| crystal | symmetry | method | average volume per atom [Å3/atom] | experiment |
|---|---|---|---|---|
| Na6MnS4 | P63mc | r2SCAN | 22 | volume = 22.14 Å³/atom (diffraction) |